DFT results

## MgTi2Au3 in P4/mmm
PBEsol results
lowest Γ-point phonon frequency excluding acoustic modes (imaginary reported as negative): 58.67 1/cm

## monoclinic Ag2FeInO4 in C2/m, monoclinic
r2SCAN results
transverse wave speed cT in a polycrystalline solid: 2.196 km s⁻¹
θD from elastic constants: 309.7 K

## rhombohedral ordered In0.8Ga0.2P0.6Sb0.4 in R3m, rhombohedral
MACE-MPA-0 (machine-learned potential) results
volume: 29.2 Å3/atom

## hexagonal Nb4B2SnSe in P-6m2, hexagonal
SOGGA results
enthalpy of formation: -0.69 eV/atom

## KGdTe2 in R-3m, +1.6% uniaxial strain along [0001]
HSE06 results
volume: 36.7 Å3/atom
experiment: unstrained KGdTe2 (R-3m): volume 35.66 Å³/atom (diffraction)

## cubic Li3Zn in Fm-3m, cubic
WC results
volume: 16.2 Å3/atom

## tetragonal ordered Hf0.5Ti1.5Pd in P4mm, tetragonal
LDA results
enthalpy of formation: -0.48 eV/atom

## TiS2 in P21/c
r2SCAN results
lowest Γ-point phonon frequency excluding acoustic modes (imaginary reported as negative): 78.26 1/cm

## trigonal PdCu2 in P-3m1, trigonal
HSE06 results
volume: 13.1 Å3/atom

## Ba4SSe3 in Cmmm
r2SCAN+SOC results
volume: 35.8 Å3/atom

## tetragonal Ca2Au in I4/mmm, tetragonal
HSE06 results
remark: doubtful: it includes the strain energy of another functional's geometry
enthalpy of formation: -0.50 eV/atom

## cubic VTlF3 in Pm-3m, cubic
HSE06 results
density: 6.930 g/cc
average nearest-neighbour interatomic distance: 2.282 Å
lattice parameter along the a axis: 4.214 Å
⟨dNN⟩ (Tl site, 12-fold coordination): 2.980 Å

## tetragonal Ti2Ru3PtAl2 in I-4m2, tetragonal
PET-MAD-S 1.6 (machine-learned potential) results
remark: without LO-TO splitting
highest optical phonon frequency at Γ: 387 1/cm

## defect chalcopyrite zinc aluminum selenide
PBEsol results
volume: 23.6 Å3/atom
experiment: volume 23.58 Å³/atom (diffraction)

## tetragonal Ca2Se3 in I41md, tetragonal
PBEsol results
enthalpy of formation: -1.48 eV/atom

## cubic VAg3 in Pm-3m, cubic
MS1 results
volume: 17.1 Å3/atom

## Cd2Hg2ZnS5 in I-4m2, -0.5% biaxial strain in the (001) plane
HSE06 results
calculated bandgap: 1.48 eV

## tetragonal ordered Sr2LaAl0.5In0.5O in I4/mmm, tetragonal
HISS results
electronic DOS in a window of about ±0.2 eV centered on the Fermi energy: 0.108 states/eV per atom

## rhombohedral Al5As3Bi2 in R3m, rhombohedral
HSE06 results
volume: 26.3 Å3/atom

## tetragonal BaPt2As in I-42d, tetragonal
HSE06 results
lowest Γ-point phonon frequency excluding acoustic modes (imaginary reported as negative): 23.20 1/cm

## CdPb3SSeTe2 in Cm
PET-MAD-S 1.6 (machine-learned potential) results
volume: 32.1 Å3/atom

## cubic W2ZnS4 in Fd-3m, cubic
r2SCAN results
volume: 17.8 Å3/atom

## tetragonal ordered Ge0.25Si0.75 in I-42d, tetragonal
WC results
remark: doubtful: it includes the strain energy of another functional's geometry
enthalpy of formation: 0.00 eV/atom

## cubic CdSnF6 in Fm-3m, cubic
LAK results
calculated minimum direct band gap: 4.762 eV